Computed values

Calculations on YAuCuSi2 [I-4m2] with HSE06 hybrid DFT (remark: without LO-TO splitting) yield a highest phonon wavenumber at q = 0 (without LO–TO splitting) of 494 cm⁻¹.
With r2SCAN+D3(BJ), we obtain for MgGa2GeO6 [R3] (on the lattice of MgGa2SnO6) (remark: without LO-TO splitting) a highest phonon wavenumber at q = 0 (without LO–TO splitting) of 640 cm⁻¹.
With HSE12s, we obtain for Ni2AuGa [P4/mmm] (-1.2% biaxial strain in the (001) plane) (remark: without LO-TO splitting) a highest phonon wavenumber at q = 0 (without LO–TO splitting) of 242 cm⁻¹.
Calculations on potassium copper arsenide (K3Cu3As2) [#166] with PET-OMAD-S (machine-learned potential) (remark: without LO-TO splitting) yield a highest phonon wavenumber at q = 0 (without LO–TO splitting) of 291 cm⁻¹.
Calculations on Al2TaC3 [P-3m1] (+1% biaxial strain in the (10-10) plane) with r2SCAN meta-GGA (remark: without LO-TO splitting) yield a highest phonon wavenumber at q = 0 (without LO–TO splitting) of 678 cm⁻¹.
With GGA-PBEsol, we obtain for the Ti-Nb-Mo compound TiNb2Mo3 [#35] (+2.4% biaxial strain in the (100) plane) (remark: without LO-TO splitting) a highest phonon wavenumber at q = 0 (without LO–TO splitting) of 235 cm⁻¹.
Calculations on Al1 Ge1 Sc2 Si1 [#44] with PET-OMat-S (machine-learned potential) (remark: without LO-TO splitting) yield a highest phonon wavenumber at q = 0 (without LO–TO splitting) of 362 cm⁻¹.
With EAM (force field), we obtain for TaMo6 [R-3m] (remark: without LO-TO splitting) a highest phonon wavenumber at q = 0 (without LO–TO splitting) of 248 cm⁻¹.
Calculations on strontium zirconium selenide (Sr6ZrSe8) [#225] with PET-OMAD-S (machine-learned potential) (remark: without LO-TO splitting) yield a highest phonon wavenumber at q = 0 (without LO–TO splitting) of 189 cm⁻¹.
With optB88-vdW, we obtain for B1 InN (remark: without LO-TO splitting) a highest phonon wavenumber at q = 0 (without LO–TO splitting) of 256 cm⁻¹. As measured, InN (F-43m) has a highest zone-centre phonon of 457 cm⁻¹ (film, Raman scattering).
With r2SCAN+D3(BJ), we obtain for Hf2 S3 Se3 Sn1 [#156] (+1.5% biaxial strain in the (0001) plane) (remark: without LO-TO splitting) a highest phonon wavenumber at q = 0 (without LO–TO splitting) of 339 cm⁻¹.
With GGA-PBEsol, we obtain for Ge2 Si4 W1 Zr2 [#21] (remark: without LO-TO splitting) a highest phonon wavenumber at q = 0 (without LO–TO splitting) of 371 cm⁻¹.
Calculations on Cd2ZnSeTe2 [Cm] with PET-MAD-S 1.6 (machine-learned potential) (remark: without LO-TO splitting) yield a highest phonon wavenumber at q = 0 (without LO–TO splitting) of 202 cm⁻¹.
Calculations on Li1 O1 Rb5 S1 Te1 [#99] with SevenNet-l3i5 (machine-learned potential) (remark: without LO-TO splitting) yield a highest phonon wavenumber at q = 0 (without LO–TO splitting) of 724 cm⁻¹.
With HISS, we obtain for palladium silver antimonide (Pd2AgSb) [#225] (remark: without LO-TO splitting) a highest phonon wavenumber at q = 0 (without LO–TO splitting) of 160 cm⁻¹.
With HSE06 hybrid DFT, we obtain for NbAu2 [P6/mmm] (at 4 GPa) (remark: without LO-TO splitting) a highest phonon wavenumber at q = 0 (without LO–TO splitting) of 178 cm⁻¹.
Calculations on Zr6RhNi [Pm-3] with MACE-MPA-0 (machine-learned potential) (remark: without LO-TO splitting) yield a highest phonon wavenumber at q = 0 (without LO–TO splitting) of 164 cm⁻¹.
Calculations on B3GaP4 [P3m1] with MACE-MPA-0 (machine-learned potential) (remark: without LO-TO splitting) yield a highest phonon wavenumber at q = 0 (without LO–TO splitting) of 614 cm⁻¹.
With BEEF-vdW, we obtain for the Ni-Ag-In compound NiAgIn4 [#123] (remark: without LO-TO splitting) a highest phonon wavenumber at q = 0 (without LO–TO splitting) of 160 cm⁻¹.
With r2SCAN meta-GGA, we obtain for As4 Ga1 P1 Sb4 [#160] (on the lattice of In4GaPAs4) (remark: without LO-TO splitting) a highest phonon wavenumber at q = 0 (without LO–TO splitting) of 215 cm⁻¹.
Calculations on SrLi2SiSSe3 [Cm] with MACE-MPA-0 (machine-learned potential) (remark: without LO-TO splitting) yield a highest phonon wavenumber at q = 0 (without LO–TO splitting) of 464 cm⁻¹.
Calculations on ordered Cd0.25Mg0.75O [#115] with r2SCAN meta-GGA (remark: without LO-TO splitting) yield a highest phonon wavenumber at q = 0 (without LO–TO splitting) of 636 cm⁻¹.
With r2SCAN meta-GGA, we obtain for trigonal BaSi2 [P-3m1] (at 0.5 GPa) (remark: without LO-TO splitting) a highest phonon wavenumber at q = 0 (without LO–TO splitting) of 409 cm⁻¹. Measurements on BaSi2 (orthorhombic, Pnma) find a highest zone-centre phonon of 486 cm⁻¹ (film, Raman microscopy).
Calculations on the Mo-Pt compound MoPt [#123] with optB88-vdW (remark: without LO-TO splitting) yield a highest phonon wavenumber at q = 0 (without LO–TO splitting) of 181 cm⁻¹.